Simulation summary

Formula & Space group & Case & Method & Remark & Result & lab value \\
\hline
SnAlLi & F-43m & in the unit cell of LiAlGe & DFT-PBEsol & - & ν_H 0.335; polycrystalline longitudinal sound velocity 5.769 km s⁻¹; transverse elastic wave velocity in the polycrystal 2.874 km s⁻¹; Debye temperature from elastic wave velocities 369.1 K & - \\
In3ZnPTe4 & P1 & - & BEEF-vdW & - & enthalpy of formation -0.3 eV per atom & - \\
GaRe2C & R3m & - & hybrid DFT (HSE06) & without LO-TO splitting & highest optical phonon frequency at Γ 715 cm⁻¹ & - \\
AgPtTi6 & Pm-3 & - & r²SCAN+rVV10 & - & enthalpy of formation -0.3 eV per atom & - \\
Y2Ni2Cu & Immm & - & v2-sregTM & - & calculated band gap E_g 0.0 eV & - \\
Ca2Si3O8 & C2/m & - & DFT (r2SCAN) & without LO-TO splitting & highest optical phonon frequency at Γ 814 cm⁻¹ & - \\
ZrSe2I2 & C2/m & +2% biaxial strain in the (001) plane, other dimensions held & r²SCAN+D3(BJ) & - & lowest zone-centre optic mode frequency (negative when imaginary) 42.41 cm⁻¹ & - \\
SrBa2O3 & P-3m1 & - & DFT (r2SCAN) & - & average electron effective mass 0.52 m0 & - \\
PbGe2SSeTe & I4mm & - & revTPSS & - & average electron effective mass 0.27 m0 & - \\
Al3InSb4 & R3m & - & DFT (r2SCAN) & - & V/N 31 Å³/atom & - \\
Pd2Si & Immm & - & DFT-PBEsol & without LO-TO splitting & highest optical phonon frequency at Γ 308 cm⁻¹ & - \\
TaLi3Se3S & Cm & - & hybrid DFT (HSE06) & - & mass per unit volume 4.018 g cm⁻³; average nearest-neighbor distance 2.394 Å; lattice constant a 8.258 Å; length of lattice vector b 8.302 Å; lattice constant c 6.989 Å; conventional-cell β 125.7 ° & - \\
Al3Cu2Co & C2/m & - & DFT (r2SCAN) & - & V/N 12 Å³/atom & - \\
SnZnPb2Se4 & P2/m & - & DFT-PBEsol & - & lowest zone-centre optic mode frequency (negative when imaginary) -39.65 cm⁻¹ & - \\
HgIrCu2 & P4/mmm & - & optB88-vdW & doubtful: it includes the strain energy of another functional's geometry & enthalpy of formation 0.1 eV per atom & - \\
InGa3P4 & Amm2 & - & r²SCAN0 & - & calculated E_g^dir 2.934 eV & - \\
PdLaP & P6_3/mmc & - & DFT-PBEsol & - & DOS within ~0.2 eV of E_F 0.350 states/eV per atom & - \\
PbBaS2 & Pm & in the unit cell of BaSnS2 & vdW-DF3-opt2 & - & calculated E_g^dir 1.342 eV & - \\
Au4AgSn3 & Pmm2 & +2% uniaxial strain along [001], other dimensions held & TM & - & DOS within ~0.2 eV of E_F 0.401 states/eV per atom & - \\
gamma-H4NBr & P4/nmm & uniaxial strain ∥ [100]: -0.75% & PET-OMAD-S+D3(BJ) (machine-learned potential) & - & V/N 10 Å³/atom & unstrained H4NBr (P4/nmm): volume 11.70 Å³/atom (diffraction) \\
Na2Li2SnO4 & C2/m & - & TM & doubtful: the cell isn't fully relaxed & direction-averaged hole mass m_h (harmonic mean) 1.580 m0 & - \\
AuScS2 & R-3m & - & hybrid DFT (HSE06) & - & enthalpy of formation -1.4 eV per atom & - \\
MgHg4S4Te & Imm2 & - & DFT (r2SCAN) & - & calculated band gap E_g 0.0 eV & - \\
Mg2Hg2Se3Te & P3m1 & -1% biaxial strain in the (0001) plane & HSEsol & - & calculated E_g^dir 0.798 eV; elastic strain energy 1.163 meV per atom; average in-plane stress (tensile positive) -0.844 GPa & - \\
Sn2Si3 & Imm2 & at 4.5 GPa & HISS & - & V/N 24 Å³/atom & - \\
La5YAu4In2 & I4mm & - & optB86b-vdW & doubtful: it includes the strain energy of another functional's geometry & enthalpy of formation -0.7 eV per atom & - \\
Ga2IrSc & Cmcm & - & hybrid DFT (HSE06) & - & V/N 17 Å³/atom & - \\
ScLuGe2O7 & C2 & - & SevenNet-0+D3(BJ) (machine-learned potential) & - & lowest zone-centre optic mode frequency (negative when imaginary) 70.61 cm⁻¹ & - \\
B1 InAs & - & -1% isotropic strain within the (001) plane & GFN1-xTB (tight binding) & without LO-TO splitting & highest optical phonon frequency at Γ 224 cm⁻¹ & unstrained InAs (F-43m): highest zone-centre phonon 217 cm⁻¹ (at room temperature, by Raman scattering) \\
InBiS2 & R3m & - & DFT (LDA) & - & V/N 25 Å³/atom & - \\
SrZrO3 & Pnma & +4.5% shear strain between [010] and [100] & DFT (r2SCAN) & without LO-TO splitting & highest optical phonon frequency at Γ 789 cm⁻¹ & - \\
Mg2Sc & Fd-3m & - & SevenNet-l3i5 (machine-learned potential) & - & V/N 23 Å³/atom & - \\